Calculations on TiNb₃SSe₇ in P3m1, no. 156 with rev-vdW-DF2 (remark: doubtful: it includes the strain energy of another functional's geometry) yield a ΔEf of -0.94 eV atom⁻¹. Calculations on C₂N₄O₄Te₃ in C2/c, no. 15 (3 GPa) with MN12-SX yield a calculated E_gap of 0.92 eV. With DFT (r2SCAN), we obtain for PInO3 in Pnma a K0 of 115 GPa. With rev-vdW-DF2, we obtain for tungsten diselenide in P-6m2, no. 187 (under +5.4% shear between [11-20] and [1-100]) a hole effective mass mh* harmonically averaged over directions of 0.993 m0, an energy relative to the unstrained structure of 14.41 meV per atom and a shearing stress of 4.008 GPa. In experiments on WSe2 (monolayer, P63/mmc), the hole mass is 0.45 m_e (monolayer, temperature dependence of Shubnikov-de Haas oscillation amplitude).